Calculated properties

When NbW [Pm-3m, No. 221] is calculated with DFT-LDA (remark: without LO-TO splitting), the maximum zone-center phonon frequency (no LO-TO splitting) is 239 1/cm.
We ran GGA-PBEsol on A15 Ta$_{3}$Sb and found that its electron-phonon resistivity at 300 K is 55.7 μΩ cm.
When OsO2 [P42/mnm] (at 10 GPa) is calculated with r²SCAN, the mean atomic volume is 10.3 A^3/atom. Experimentally, OsO2 (P42/mnm) at ambient pressure has a volume of 10.75 Å³/atom (diffraction).
We ran HSE on Pb2HgTe3 [P-3m1] and found that its calculated band gap is 0.00 eV.
When zinc blende BP is calculated with HSE06@PBE, the calculated minimum direct energy gap is 4.328 eV. As measured, BP (F-43m) has a smallest direct gap of 4.25 eV (film, photo- and electroreflectance).
When zinc-blende BeS [F-43m] (-3% uniaxial strain along [111]) is calculated with GGA-PBEsol, the longitudinal sound velocity v$_{l}$ (polycrystalline) is 8.903 km s⁻¹, the transverse elastic wave velocity in the polycrystal is 5.247 km s⁻¹ and the Θ$_{D}$ (elastic) is 720.4 K.
When Al$_{3}$CuAg [P3m1, No. 156] is calculated with GGA-PBEsol, the mass density is 5.242 g/cm³, the average nearest-neighbor distance is 2.503 Å, the cell length a is 4.217 Å, the unit-cell parameter c is 5.190 Å and the average Ag-site bond length (11 nearest neighbors) is 2.730 Å.
We ran GGA-PBE on Al$_{2}$WTi [P4/mmm, No. 123] and found that its softest optical mode frequency at q = 0 (negative if unstable) is 109.2 1/cm.
When MgKAs [P4/nmm, No. 129] is calculated with revTPSS, the mean atomic volume is 27.1 A^3/atom.
We ran GGA-PBEsol on AlBNAs [R3m] (-3% biaxial strain in the (0001) plane) and found that its mean atomic volume is 11.8 A^3/atom.
When KAs$_{4}$O$_{6}$Br [P6/mmm, No. 191] is calculated with r²SCAN, the m$_{e}$* is 0.39 m_0.
We ran GGA-PBEsol on GaBP2 [P3m1] (remark: doubtful: the gap is so narrow that the bands may be inverted) and found that its m$_{e}$* is 0.32 m_0.